Simulation summary

tetragonal GeSi3 (P-4m2, #115), -3% (100) biaxial strain by DFT-r2SCAN -> volume 19.8 Å³ per atom
half-Heusler HfPtGe by DFT-HSE06 -> theoretical band gap 1.60 eV
trigonal In3AsSb2 (P3m1, #156) by DFT-PBEsol -> volume 32.5 Å³ per atom
trigonal CdZn5S3Se3 (P3m1, #156), +1.5% shear deformation between [1-100] and [11-20] by Stillinger-Weber (force field) -> energy relative to the unstrained cell 0.531 meV/atom, shear stress 0.498 GPa
cubic Pd5Ni2Cu3B2 (F-43m, #216) by DFT-PBE -> volume 12.3 Å³ per atom
tetragonal CoAgCu2 (P4/mmm, #123) by EAM (force field) -> volume 13.4 Å³ per atom
cubic gallium phosphide (GaP) (Pa-3, #205) by DFT-r2SCAN -> shear modulus (Hill average) 62.58 GPa, Young's modulus (Hill average) 150.6 GPa, elastic constant C11 166.9 GPa, elastic constant C12 43.33 GPa, elastic constant C44 63.11 GPa [measured: GaP (F-43m): shear modulus = 56 GPa (polycrystal, 298 K), Young's modulus = 140 GPa]
h-boron nitride by GFN1-xTB (tight binding) -> elastic constant C44 0.71 GPa, Poisson's ratio (Hill average) 0.240 [measured: C44 = 7.7 GPa (hexagonal layered, inelastic x-ray scattering), Poisson's ratio = 0.3 (hexagonal (h-BN))]
Ga4AlAs5 (Imm2), +0.75% uniaxial strain along [010] by PBE0@PBE -> theoretical band gap 2.03 eV [measured: Al0.2Ga0.8As (alloy, F-43m): band gap = 1.76 eV (film, low temperature, -400 mV bias, photocurrent onset)]
Hf3SnO8 (Amm2), -1.5% uniaxial strain along [001] by DFT-PBE -> volume 11.3 Å³ per atom
orthorhombic Pt3Pd3GeSi2 (Amm2, #38), +2.4% (001) biaxial strain by rSCAN -> density of states within about 0.2 eV of the Fermi level 0.202 states/eV per atom, energy relative to the unstrained cell 5.747 meV/atom, mean in-plane stress, positive in tension 2.004 GPa
hexagonal LiO (P63/mmc), +1.6% uniaxial strain along [11-20] by DFT-PBE -> lowest optical phonon at the zone centre (negative if imaginary) 124.2 cm⁻¹, mean electronic relative permittivity 3.155, long-wavelength refractive index (mean over directions) 1.776
trigonal Si3Ge2Sn (P3m1, #156), +1% strain applied along the [1-100] axis by PET-MAD-S 1.6 (machine-learned potential) -> volume 23.3 Å³ per atom
Ta2W2S5Se3 (Cm), +3% biaxial strain in the (100) plane by PBE+D3(BJ) -> longest distance from Ta to its first shell of neighbours 2.626 Å, strain normal to the (100) plane -0.673 %
tetragonal IrNb (P4/mmm, #123) by PET-OMat-S (machine-learned potential) -> volume 16.2 Å³ per atom [measured: volume = 15.66 Å³/atom (diffraction)]
ScGe2SbS5, atomically thin sheet, under an in-plane biaxial strain of +1% by DFT-PBEsol (remark: doubtful) -> electron affinity 5.69 eV
β-Sn3N4 (P63/m), +1% uniaxial strain along [0001] by DFT-PBE -> theoretical band gap 0.17 eV [measured: unstrained Sn3N4 (γ, spinel, Fd-3m): band gap = 1.55 eV]
orthorhombic HfSn2GeO8 (Pmmm, #47), +0.8% (100) biaxial strain by DFT-PBEsol -> lattice constant a 3.117 Å, lattice constant b 6.715 Å, lattice constant c 6.745 Å, density 7.251 g/cm³, mean distance to the nearest neighbour 2.012 Å, shortest distance from Ge to its first shell of neighbours 1.968 Å
wurtzite indium phosphide, -1% (11-20) biaxial strain by GFN1-xTB (tight binding) -> volume 26.4 Å³ per atom [measured: unstrained InP (F-43m): volume = 25.27 Å³/atom (diffraction)]
hexagonal Ta2AsP (P-6m2, #187), P-6m2 ordered phase, 62% dissimilar pairs by DFT-PBEsol (remark: doubtful: it includes the strain energy of another functional's geometry) -> energy relative to the P-6m2 order with 25% unlike pairs 18.16 meV/atom
B3 magnesium sulfide, +0.75% strain applied along the [111] axis by PBE+D3(BJ) -> volume 22.3 Å³ per atom [measured: unstrained MgS (Fm-3m): volume = 17.61 Å³/atom (diffraction)]
orthorhombic InGa3AlP5 (Imm2, #44) by SevenNet-0 (machine-learned potential) -> volume 21.8 Å³ per atom
ThCr2Si2-type LaCo2P2 (I4/mmm, #139) by DFT-PBEsol -> density 6.841 g/cm³, mean distance to the nearest neighbour 2.377 Å, lattice constant a 3.731 Å, lattice constant c 11.12 Å, mean distance from the P site to its 4 nearest neighbours 2.197 Å [measured: a = 3.814, c = 11.041 Å (tetragonal layered ThCr2Si2-type, powder, diffraction)]
monoclinic Sn3PtS6Se2 (Cm, #8) by PBE+D3(BJ) -> hole mass (harmonic mean over directions) 0.575 m_e